Calculated properties

Within revTPSS, ScPd4Ga3 (R3, no. 146) is found to have a calculated Eg of 0.00 eV.

AlHfBO5 (P2_1/c, no. 14) was studied in r²SCAN, where its cell volume per atom equals 10.4 Å^3/atom.

Within r²SCAN, W2NiC2 (P6_3/mmc, no. 194) is found to have a cell volume per atom of 11.2 Å^3/atom.

Within r²SCAN+U+rVV10, NdNi2SbO6 (C2/m, no. 12) is found to have a theoretical density of 6.08 g/cm³ and an E_hull (compound itself excluded from the hull) of 87 meV atom⁻¹.

Within r²SCAN+rVV10, rock salt lead polonide is found to have a net magnetic moment μ of 0.00 Bohr magnetons per atom.

ScZr4Ti3Fe16 (P-43m) was studied in GGA-PBEsol, where its bulk modulus K equals 175 GPa.

titanium triselenide (P2_1/m, no. 11) was studied in r²SCAN+rVV10, where its cell volume per atom equals 21.8 Å^3/atom.

Within a photovoltaic cell's simulation (drift-diffusion, with G0W0's gap and AMSET on r²SCAN's bands), crocoite (lead chromate) (light: 405, lifetime: 1, gap: G0W0, bands: semilocal) is found to have a laser power converter efficiency at a wavelength of 405 nm of 0.00 %.

Within r²SCAN, BeAl2GeN4 (Pc, no. 7) is found to have a theoretical density of 4.04 g/cm³, an E_hull (compound itself excluded from the hull) of 18 meV atom⁻¹ and a cohesive energy (E_coh) of 5.42 eV/atom.

NbMn3Os (P21) was studied in r²SCAN, where its E_f equals -0.01 eV/atom.

ScSbF6 (P1) was studied in r²SCAN+rVV10, where its theoretical density equals 3.74 g/cm³, its E_hull (compound itself excluded from the hull) equals 46 meV atom⁻¹ and its cohesive energy (E_coh) equals 4.89 eV/atom.

Within r²SCAN+rVV10, CoSiTe4 (P21) is found to have a theoretical density of 6.73 g/cm³, an E_hull (compound itself excluded from the hull) of 81 meV atom⁻¹, a cohesive energy (E_coh) of 3.39 eV/atom and a DOS(EF) of 0.45 per eV per atom.

sellaite (magnesium fluoride) was studied in r²SCAN+U, where its net magnetic moment μ equals 0.00 Bohr magnetons per atom.

Within r²SCAN, the (210) surface of NbV5Au2 (P-4m2, no. 115) is found to have a γ_surf of 2.34 J m-2.

Ba3LaCuAs4 (P2/c, no. 13) was studied in r²SCAN, where its net magnetic moment μ equals 0.00 Bohr magnetons per atom.

Within HSE06+D3, (SCl3)(ICl4) (P1, no. 1) is found to have a calculated Eg (direct) of 3.06 eV, a theoretical density of 2.62 g/cm³ and an E_hull (compound itself excluded from the hull) of 19 meV atom⁻¹.

Within r²SCAN+rVV10, MgCoSb6 (P-1, no. 2) is found to have a net magnetic moment μ of 0.00 Bohr magnetons per atom.

Within r²SCAN, Y2MoO5 (Pnma, no. 62) is found to have a calculated Eg of 0.92 eV.

Within HSE, Ruddlesden-Popper strontium orthotitanate (I4/mmm, no. 139) is found to have a calculated Eg of 3.52 eV. Experimentally, Sr2TiO4 (I4/mmm) has a band gap of 3.5 eV (powder, UV-Vis against BaSO4).

NaTi(CN2)2 (R-3m, no. 166) was studied in r²SCAN, where its E_f equals -0.58 eV/atom.

Within r²SCAN+rVV10, ScGaSb2 (Cmcm, no. 63) is found to have an E_f of -0.50 eV/atom.

Rh3V2O10 (P21/c) was studied in PBEsol+DMFT at 600 K, where its magnetic-ion contribution to the states at the poorer edge of the DMFT gap (0 if there is no gap or a wide band sets it) equals 0.00 % and its Z_DMFT equals 0.84.

Within r²SCAN, hafnium oxide (Pmn2_1, no. 31) (non-spin-polarized) is found to have an E_f of -3.76 eV/atom. In experiments on HfO2 (monoclinic, P21/c), the formation enthalpy is -1144.7 kJ/mol (298 K).

GaTi8N4 (I4/m) was studied in r²SCAN, where its theoretical density equals 5.20 g/cm³, its E_hull (compound itself excluded from the hull) equals 49 meV atom⁻¹, its cohesive energy (E_coh) equals 5.96 eV/atom and its DOS(EF) equals 0.51 per eV per atom.

BaGa4C5 (P-1, no. 2) was studied in r²SCAN+rVV10, where its E_f equals -0.19 eV/atom.

NbRh2Pd (R-3m, no. 166) was studied in r²SCAN, where its E_f equals -0.53 eV/atom.

GdAlO2 (P-3, no. 147) was studied in r²SCAN, where its net magnetic moment μ equals 0.00 Bohr magnetons per atom.

Within r²SCAN, Fe32AsS31 (P4mm, no. 99) is found to have a maximum local magnetic moment of 3.04 μ_B and a μ0M of 0.01 T.

Within r²SCAN, Ta2NbCo9 (R-3m, no. 166) is found to have a net magnetic moment μ of 0.47 Bohr magnetons per atom.

Within r²SCAN, Cu3ZrO4 (Pm-3m, no. 221) is found to have a cell volume per atom of 10.2 Å^3/atom.

Within r²SCAN, TiSn2O4 (P4_2/mbc, no. 135) is found to have an E_f of -2.20 eV/atom.

Within r²SCAN, Zr5Ga2Sb2 (Cmce, no. 64) is found to have a shear modulus of elasticity of 41 GPa and a Young's modulus of 108 GPa.